cubic perovskite KNbO3, +1% isotropic strain within the (001) plane
functional: LAK
computed minimum direct band gap: 2.678 eV

Zn2STe (P-4m2)
functional: GGA-PBE
remark: without LO-TO splitting
highest Γ-point phonon frequency: 248 cm⁻¹

HfTi2V2N5 (R-3m, rhombohedral), uniaxially strained by +0.8% along [0001]
functional: r²SCAN
mean atomic volume: 9.6 Å³/atom

KLaHfBiO6 (F-43m, cubic)
functional: GGA-PBE
remark: doubtful: it includes the strain energy of another functional's geometry
ΔEf: -2.21 eV/atom

TaO2F (P42/mmc, tetragonal), external pressure of 6 GPa
functional: HSE06@PBE
computed minimum direct band gap: 4.432 eV
experiment: TaO2F (Pm-3m) at ambient pressure: optical gap = 4.1 eV (powder, diffuse reflectance)

berndtite (SnS2) (P-3m1, trigonal)
functional: r2SCAN+D3(BJ)
computed band gap: 1.76 eV
experiment: band gap = 2.28 eV (single crystal, XPS and inverse photoemission)

CuGaSSe, sheet
functional: HSEsol
computed band gap: 0.00 eV

rock-salt HfB (Fm-3m, cubic)
functional: GGA-PBE
mean atomic volume: 14.2 Å³/atom

rutile GeO2 (P42/mnm), +1.12% shear strain between [110] and [001]
functional: GGA-PBEsol
computed band gap: 1.57 eV
experiment: unstrained GeO2 (rutile, P42/mnm): band gap = 4.68 eV

ordered Sn0.5Ge0.5 (I-4m2, tetragonal)
functional: GGA-PBEsol
unit-cell parameter a: 5.451 Å
unit-cell edge length c: 3.043 Å
crystallographic density Dx: 7.029 g/cm^3
average nearest-neighbor distance: 2.830 Å
closest interatomic contact involving tin: 2.830 Å

NbAs2 (I4/mmm, tetragonal), using the NbSi2 cell parameters
functional: GGA-PBE
remark: without LO-TO splitting
highest Γ-point phonon frequency: 258 cm⁻¹
experiment: unstrained NbAs2 (monoclinic, C2/m): highest zone-centre phonon = 300 cm⁻¹ (single crystal, 10 K, polarized Raman scattering)

CoPdSi2 (Pmn21, orthorhombic)
functional: MACE-MPA-0 (machine-learned potential)
ΔEf: -0.50 eV/atom

Pb2SnTiO6 (R3m, rhombohedral)
functional: r²SCAN
orientationally averaged effective hole mass (harmonic average): 0.748 m₀

BaSr2Nb3O9 (P4/mmm, tetragonal), -2.25% isotropic strain within the (001) plane
functional: GGA-PBEsol
mean in-plane stress σ∥ (positive = tensile): -10.12 GPa

AgIn2 (I4/mmm, tetragonal), external pressure of 1 GPa
functional: r²SCAN
average DOS within approximately ±0.2 eV of the Fermi level: 0.405 states/eV per atom
⟨vF⟩: 12.05 10⁵ m/s

Y4HfZrO10 (Amm2, orthorhombic), +2.25% isotropic strain within the (100) plane
functional: SevenNet-0 (machine-learned potential)
mean atomic volume: 16.4 Å³/atom

GaYBN3 (P3m1, trigonal)
functional: GGA-PBE
mean atomic volume: 11.9 Å³/atom

Ga3Al3As5Sb (P3m1, trigonal), -2% isotropic strain within the (0001) plane
functional: GFN1-xTB (tight binding)
E(ε) − E(0): 7.504 meV per atom
mean in-plane stress σ∥ (positive = tensile): -2.605 GPa

Cu2HfVO4 (P4/mmm, tetragonal), using the Li2HfVO4 cell parameters
functional: DFT-LDA
average DOS within approximately ±0.2 eV of the Fermi level: 0.337 states/eV per atom
spin polarisation near the Fermi level: 49.76 %
max. atomic spin moment ms: 1.856 Bohr magnetons

yavapaiite-type BaSnP2O8, uniaxially strained by +0.8% along [001]
functional: SevenNet-0+D3(BJ) (machine-learned potential)
E(ε) − E(0): 0.283 meV per atom
uniaxial stress σ (positive in tension): 0.786 GPa

InGaNAs (R3m, rhombohedral)
functional: r²SCAN
average DOS within approximately ±0.2 eV of the Fermi level: 0.093 states/eV per atom

LaB6 (Pm-3m, cubic)
functional: SevenNet-l3i5 (machine-learned potential)
ΔEf: -0.57 eV/atom
experiment: formation enthalpy = -400.4 kJ/mol (298 K, solution calorimetry in Pt)

WGeSi (Pm, monoclinic), -2% isotropic strain within the (001) plane
functional: GGA-PBE
mean atomic volume: 14.1 Å³/atom

ordered Ge1.5Sn1.5N4 (Pm, monoclinic)
functional: optB88-vdW
remark: doubtful: the gap is so narrow that the bands may be inverted
electron effective mass m*: 0.15 m₀

HfSnO4 (P21212, orthorhombic)
functional: r²SCAN
electron effective mass m*: 0.40 m₀

Cd3Zn2S5 (I4/mmm)
functional: GGA-PBEsol
computed band gap: 0.00 eV

Cd3Se2Te (P-3m1, trigonal)
functional: HSEsol
computed band gap: 0.00 eV

Au3Sn (Pm-3m, cubic)
functional: PET-OMat-S (machine-learned potential)
ΔEf: -0.02 eV/atom

B1 CsF, +4.5% isotropic strain within the (001) plane
functional: HSE06@PBE
computed band gap: 7.08 eV
experiment: unstrained CsF (NaCl structure, Fm-3m): band gap = 9.8 eV

MgTe (F-43m, cubic)
functional: revPBE+D3(BJ)
compression modulus: 39 GPa

RbNaCO3 (P3m1), -1.5% uniaxial strain along [0001]
functional: WC
computed minimum direct band gap: 3.171 eV

AgCuGeTe3 (Cm, monoclinic)
functional: GGA-PBE
mean distance d_avg of the 4 nearest atoms from the Te site: 2.687 Å